First-principles data

1. GeMoTi (I4/mmm, #139): r2SCAN-L average DOS within approximately ±0.2 eV of the Fermi level 0.664 states/eV per atom
2. O₁₁Sb₂Ti₄ (C2/m, #12): SevenNet-0+D3(BJ) (machine-learned potential) highest zone-center phonon frequency of the computed cell 844.8 cm-1
3. ordered Mg₀.₅Zn₀.₅S₀.₅Se₀.₅ (Pmm2, #25): HSE06 calculated band gap E_g 3.15 eV
4. ordered Mg₀.₅Zn₀.₅NaF₃ (Fm3̄m, #225): PET-MAD-S 1.6 (machine-learned potential) bulk modulus B 83 GPa
5. Hf3C2N (P-3m1): SevenNet-0 (machine-learned potential) mean atomic volume 12.3 Å³ per atom
6. Pt₈Re (I4/mmm, #139): GFN1-xTB (tight binding) (remark: without LO-TO splitting) top zone-centre optical mode 131 cm-1
7. CdInPd₃Si (R3m, #160): PET-OMat-S (machine-learned potential) highest zone-center phonon frequency of the computed cell 371.3 cm-1
8. CsCl-type LiPd (Pm3̄m, #221): PBEsol average DOS within approximately ±0.4 eV of the Fermi level 0.352 states/eV per atom, arithmetic mean of the Voigt and Reuss shear moduli 35.06 GPa, modulus of elasticity (Hill average) 92.62 GPa, second-order elastic constant C11 112.8 GPa, second-order elastic constant C12 72.96 GPa, second-order elastic constant C44 51.15 GPa
9. MgS₂TeZn₂ (Imm2, #44), -0.8% uniaxial strain along [100]: PBEsol energy difference ΔE with respect to the unstrained lattice 0.379 meV per atom, σ (uniaxial, tension positive) -0.582 GPa
10. Ca₂GaPt₂ (Immm, #71): PBEsol formation energy per atom -0.93 eV/atom
11. Cu₄YZn₂ (I4/mmm, #139): PBEsol (remark: without LO-TO splitting) top zone-centre optical mode 278 cm-1
12. ZnSiO3 (R3c): r2SCANh mean atomic volume 8.3 Å³ per atom; vs lab value: ZnSiO3 (C2/c): volume = 11.05 Å³/atom (diffraction)
13. Ga₂N₄SnZn (Pmm2, #25): PBEsol arithmetic mean of the Voigt and Reuss shear moduli 79.70 GPa, modulus of elasticity (Hill average) 205.4 GPa, ν_H 0.288, longitudinal acoustic velocity (polycrystalline average) 6.504 km/s, transverse elastic wave velocity in the polycrystal 3.546 km/s, elastic-constant Debye temperature T_D 508.3 K
14. Y2RuPtZn (Imm2): HSE06 mean atomic volume 20.2 Å³ per atom
15. TiMo3CN (Imm2): MS-B86bl average DOS within approximately ±0.2 eV of the Fermi level 0.477 states/eV per atom
16. Ga₂Hf₆Ni (P6̄2m, #189): HSE06 average DOS within approximately ±0.2 eV of the Fermi level 0.650 states/eV per atom, arithmetic mean of the Voigt and Reuss shear moduli 79.75 GPa, modulus of elasticity (Hill average) 198.3 GPa, second-order elastic constant C11 227.6 GPa, second-order elastic constant C12 87.25 GPa, second-order elastic constant C13 76.98 GPa